DFT results

Sc2MoO5 (space group C2/m, no. 12); r2SCAN; atomic volume 11.3 A^3/atom
GeRuO3 (space group C2/c); r2SCAN; atomic volume 11.3 A^3/atom
Ba2CaMnSe4 (space group P2/m, no. 10); r2SCAN; atomic volume 29.4 A^3/atom
Ga2SbAs3 (space group P3m1, no. 156); r2SCAN+rVV10; atomic volume 23.6 A^3/atom
Lu2ZrO5 (space group P-1, no. 2), spin-restricted; r2SCAN; atomic volume 13.0 A^3/atom
NaAg(NO3)F (space group P2_12_12_1, no. 19); r2SCAN; atomic volume 13.2 A^3/atom
AlRhZrO5 (space group P2_1/c, no. 14); r2SCAN; atomic volume 10.4 A^3/atom
Ni2AlZr2N5 (space group Pm, no. 6); r2SCAN; atomic volume 13.5 A^3/atom
SiO2 (space group Cmcm, no. 63), spin-restricted; r2SCAN+rVV10; atomic volume 13.7 A^3/atom [experimental value: SiO2 (P3121): volume = 12.62 Å³/atom (diffraction)]
ScAlTiO5 (space group P21/c); r2SCAN; atomic volume 10.3 A^3/atom
Si2Bi2Se (space group P2/m); r2SCAN+rVV10; atomic volume 27.5 A^3/atom
La2CoNi9 (space group Immm); r2SCAN; atomic volume 14.1 A^3/atom
Bi2O3 (space group P42); r2SCAN; atomic volume 22.6 A^3/atom [experimental value: Bi2O3 (P-421c): volume = 16.91 Å³/atom (diffraction)]
Ga2AlB3 (space group P-1, no. 2); r2SCAN; atomic volume 12.7 A^3/atom
CrN (space group P6_3/mmc, no. 194); r2SCAN; atomic volume 8.8 A^3/atom [experimental value: CrN (Fm-3m): volume = 8.92 Å³/atom (diffraction)]
EuNi3N3 (space group C2/c, no. 15); r2SCAN+rVV10; atomic volume 11.4 A^3/atom